compound	symmetry	system	theory	remark	result	observed
NaB2AsO6	Fdd2	-	HSE06, on the structure from r2SCAN	-	high-frequency dielectric constant (HSE06) 2.71	-
orthorhombic PbSnS2	Pmc21, no. 26	-	vdW-DF-cx	-	ρ_calc 6.59 g/cc; decomposition energy ΔE_d (compound minus competing phases) 9 meV atom⁻¹	PbSnS2 (teallite, Pnma): density = 6.4 g/cm³
hexagonal Na3CuSn2S6	P63, no. 173	-	r²SCAN	without LO-TO splitting	ω_max(Γ) 332 1/cm	-
orthorhombic Na3AuTe2	Ibam, no. 72	-	r2SCAN+rVV10	-	decomposition energy ΔE_d (compound minus competing phases) 30 meV atom⁻¹	-
tetragonal La3O4Cl	P4/mmm, no. 123	-	r²SCAN	-	ρ_calc 5.49 g/cc; decomposition energy ΔE_d (compound minus competing phases) 58 meV atom⁻¹; cohesive energy 6.62 eV per atom	-
tetragonal BaAgBi3	I4mm, no. 107	-	r²SCAN	-	formation enthalpy -0.38 eV per atom	-
tetragonal K3VO4	I-42m, no. 121	-	r²SCAN	-	total magnetic moment per atom 0.00 μ_B/atom	-
cubic CuSe	F-43m, no. 216	-	r²SCAN	-	volume 20.1 Å³ per atom	CuSe (P63/mmc): volume = 19.31 Å³/atom (diffraction)
orthorhombic CaCu3Zn2	Cccm, no. 66	-	r²SCAN	-	solar absorptivity of a planar surface 20 %; −ε_1/ε_2 at 800 nm 2.36; optical reflectance for 800 nm light 87 %; visible light transmittance of a film 10 nm thick 46 %; difference in %R between polarizations (λ = 800 nm) 13 points; median-to-maximum ratio of the plasma frequencies along the three principal axes 0.79	-
pyrite-type SiN2	-	-	HSE06	-	theoretical energy band gap 6.74 eV	-
tetragonal Mg2Pd5CdPb2	P4mm, no. 99	-	r²SCAN	-	volume 17.9 Å³ per atom	-
LiAgBr2	Pmn21	-	r2SCAN, for one domain at 0 K	-	abs(d_33) 34.8 pC/N	-
cubic CaMgCd2	Fm-3m, no. 225	-	r2SCAN, for the best-conducting or the mean polarisation	-	E_pl of the lowest plasmon mode (best-conducting or average polarization) 8.94 eV	-
cubic PtGeS	P213, no. 198	-	HSE06	-	theoretical smallest direct gap 1.93 eV	-
hexagonal LaCu2Al3	P6/mmm, no. 191	-	GGA-PBEsol	-	ρ_calc 5.55 g/cc; density of states at the Fermi level 0.33 per eV per atom	-
cubic CaZnSi	F-43m, no. 216	-	HSE06	-	ρ_calc 3.48 g/cc	-
orthorhombic Li3AlF6	Pna21, no. 33	-	at 0 K, r2SCAN	-	maximum r_ij^S 0.23 pm/V; clamped Pockels figure of merit n³r maximised over direction 0.6 pm/V; maximum ratio of clamped n³r to the dielectric constant in the field direction 0.09 pm/V	-
trigonal ZnCl2	P3121, no. 152	-	r2SCAN+rVV10	without LO-TO splitting	ω_max(Γ) 325 1/cm	-
hexagonal NbC	P63/mmc, no. 194	-	r²SCAN	-	ρ_calc 7.76 g/cc; cohesive energy 7.55 eV per atom; density of states at the Fermi level 0.377 per eV per atom	NbC (NaCl-type, Fm-3m): cohesive energy = 8.145 eV per atom; NbC (cubic, Fm-3m): density = 7.82 g/cm³ (theoretical (fully dense))
orthorhombic PrRh3Si2	Imma, no. 74	-	r2SCAN+rVV10	4f moments left out	total magnetic moment per atom 0.00 μ_B/atom	-
SrNi2Si	Pmmn	-	r²SCAN	-	solar absorptivity of a planar surface 44 %; −ε_1/ε_2 at 800 nm 0.15; optical reflectance for 800 nm light 59 %; visible light transmittance of a film 10 nm thick 32 %; difference in %R between polarizations (λ = 800 nm) 28 points	-
inverse spinel Zn2SnO4	P4122, no. 91	-	r²SCAN	-	total magnetic moment per atom 0.00 μ_B/atom	-
BaPt	P63/mmc	-	GGA-PBEsol	-	ρ(300 K) 29.8 uOhm cm	-
tetragonal CuCdAsSe4	I-4, no. 82	-	an independent-particle absorption spectrum (r2SCAN+rVV10, shifted to HSE06's gap)	-	photovoltaic efficiency limit for an absorber thickness of 100 nm 25.7 %; birefringence value (Δn) at λ = 589 nm 0.166; n(589 nm) 3.06; theoretical optical absorption edge minus bandgap 0.03 eV	-
rhombohedral Na4SrAs2	R-3m, no. 166	-	r2SCAN+rVV10	-	decomposition energy ΔE_d (compound minus competing phases) 38 meV atom⁻¹	-
rhombohedral BeB2O4	R-3, no. 148	gap: G0W0	the Bethe-Salpeter equation (on r2SCAN's bands, from G0W0's gap)	-	theoretical first bright exciton energy (based on the G0W0 gap) 10.29 eV	-
tetragonal MgAl2GeSb4	I-4, no. 82	-	r2SCAN+rVV10 with independent particles and HSE06's gap, where absorption reaches 1 per μm	by direct transitions alone, 0.24 eV above the indirect gap	E(α = 1 μm⁻¹) 0.86 eV	-
tetragonal Nb3Pd8In7	P4/mmm, no. 123	-	r2SCAN, from the optical spectrum	-	free-carrier plasma energy 5.34 eV	-
GaGeTe	R-3m	-	r2SCAN+rVV10	-	volume 27.7 Å³ per atom	-
tetragonal SnS2	I-42d, no. 122	-	r2SCAN+rVV10, averaged at 300 K	-	mean hole effective mass m_h* 1.32 m₀	-
antifluorite K2PtCl6	Fm-3m	-	the Bethe-Salpeter equation (on r2SCAN's bands)	-	exciton singlet–triplet splitting 324.0 meV; BSE binding energy of the lowest singlet exciton 1.568 eV	-
NiAs-type NbS	-	-	linear response in PBEsol	-	electron-phonon interaction constant λ 1.09	-